First-principles data

1. BeCdSe2 (Pmc21): DD-RSH-CAM calculated smallest direct gap 3.016 eV
2. LiTaF6 (Fm-3m): LDA (VWN) calculated smallest direct gap 6.312 eV
3. In3AlP4 (P3m1): HISS+SOC calculated smallest direct gap 2.357 eV [measured: In3AlP4 (alloy, P63mc): band gap 2.05 eV (nanostructure, 300 K, cathodoluminescence)]
4. rhombohedral KNbO3 (R3m): vdW-DF2 calculated smallest direct gap 3.243 eV
5. h-BN, +4.5% shear strain between [1-100] and [0001]: rVV10 calculated smallest direct gap 4.400 eV [measured: BN (hexagonal (layered), P63/mmc): smallest direct gap 6.42 eV (film, 300 K, photocurrent excitation spectroscopy)]
6. CaZrF6 (R-3): DFT-HSE06 calculated smallest direct gap 9.255 eV
7. K2SrCdCl6 (Fm-3m): DFT-HSE06 calculated smallest direct gap 5.571 eV
8. CsPbCO3F (P-6m2): r2SCAN+D3(BJ) calculated smallest direct gap 4.239 eV
9. Ba2YO3F (P4/nmm): SOGGA calculated smallest direct gap 3.401 eV
10. ordered CdGeAs0.5P1.5 (C2), -2% uniaxial strain along [100]: DFT-HSE06 calculated smallest direct gap 1.365 eV, energy relative to the unstrained cell 2.340 meV/atom, uniaxial stress, positive in tension -1.590 GPa
11. ordered AgScS1.5Se0.5 (C2): evGW0@r2SCAN calculated smallest direct gap 3.631 eV
12. CdZnGeS4 (I-4): DFT-PBEsol calculated smallest direct gap 1.867 eV
13. In4GaP4Sb (Imm2), at 4.5 GPa: TASK calculated smallest direct gap 1.286 eV
14. YSc2InN4 (I4/mmm): evGW0@r2SCAN calculated smallest direct gap 1.774 eV
15. ordered Cs0.5K1.5AuSb (Pm): DFT-HSE06 calculated smallest direct gap 1.419 eV
16. Sn3SeS5 (P3m1), -0.75% biaxial strain in the (0001) plane: HSE06+D3(BJ) calculated smallest direct gap 2.152 eV, energy relative to the unstrained cell 1.330 meV/atom, mean in-plane stress, positive in tension -1.298 GPa